- SnGe₂S₃ (Cm): DFT (PBEsol) mean atomic volume 20.9 A^3/atom
- sodium platinum sulfide (NaPt₂S₃) (R3̄m): PET-OMAD-S (machine-learned potential) lowest zone-center optical phonon frequency (negative if imaginary) 64.24 cm^-1
- LaYN2 (P4/mmm): DFT (LDA) mean atomic volume 16.0 A^3/atom
- sodium carbonate (C2/m): vdW-DF-cx mean atomic volume 11.7 A^3/atom [experimental value: volume = 11.39 Å³/atom (110 K, diffraction)]
- Ag4Br3Cl (Pm-3m): DFT (PBE) lowest zone-center optical phonon frequency (negative if imaginary) 25.82 cm^-1
- ilmenite-type MnSnO3 (R-3): SevenNet-l3i5 (machine-learned potential) mean atomic volume 12.6 A^3/atom [experimental value: volume = 12.02 Å³/atom (diffraction)]
- strontium tin niobium oxide (SrSnNb₂O₆) (P4/mmm): DFT (PBEsol) mean atomic volume 13.0 A^3/atom
- Li₂K₂AsBr (R3m): PET-OMAD-S+D3(BJ) (machine-learned potential) mean atomic volume 30.3 A^3/atom
- AgK₂SbBr₆ (Fm3̄m): LAK (remark: doubtful: it includes the strain energy of another functional's geometry) E_form -1.28 eV/atom
- Mo2SbS2 (P21/m): RPBE electronic density of states near the Fermi level (within about 0.2 eV) 0.328 states/eV per atom
- silver(II) oxide (P4₂/mmc), +1.6% (001) biaxial strain, out-of-plane dimension fixed: DFT (PBE) (remark: without LO-TO splitting) highest-frequency Γ mode without LO–TO splitting 421 cm^-1
- Ni-Sn-Bi compound Ni₃Sn₂Bi₂ (Cm): DFT (LDA) (remark: without LO-TO splitting) highest-frequency Γ mode without LO–TO splitting 223 cm^-1